tetragonal lanthanum oxyfluoride [P4/nmm, no. 129]; PET-MAD-S 1.6+D3(BJ) (machine-learned potential); cell volume per atom 15.5 Å³/atom; vs experimental value: volume = 16.32 Å³/atom (diffraction)
TaSiC₂ [P3m1, no. 156]; r2SCAN; cell volume per atom 12.2 Å³/atom
SiGe [P-6m2, no. 187]; r2SCAN; lowest optical-branch frequency at the BZ center (negative for an imaginary mode) 77.07 cm^-1
Na₂TaNbO₆ [P4/mmm, no. 123]; PBEsol; calculated electronic band gap 1.68 eV
RuCo₂NiSi₈ [Cmmm, no. 65]; PBEsol; a-axis lattice constant 7.611 Å; lattice constant b 11.00 Å; cell parameter along the c axis 3.793 Å; density 5.251 g/cc; mean nearest-neighbour (NN) spacing 2.317 Å; shortest Co nearest-neighbour distance 2.287 Å
hcp Ag [P63/mmc], -1.2% biaxial strain in the (10-10) plane; SCC-DFTB (tight binding); lowest optical-branch frequency at the BZ center (negative for an imaginary mode) 38.99 cm^-1
Co₃S₄ (tricobalt tetrasulfide) [Fd-3m, no. 227]; PBE; formation energy per atom -0.44 eV atom⁻¹; vs experimental value: formation enthalpy = -359 kJ/mol (cubic, 298 K)
NaMgBO3 [C2/c]; PBEsol; static k value 8.2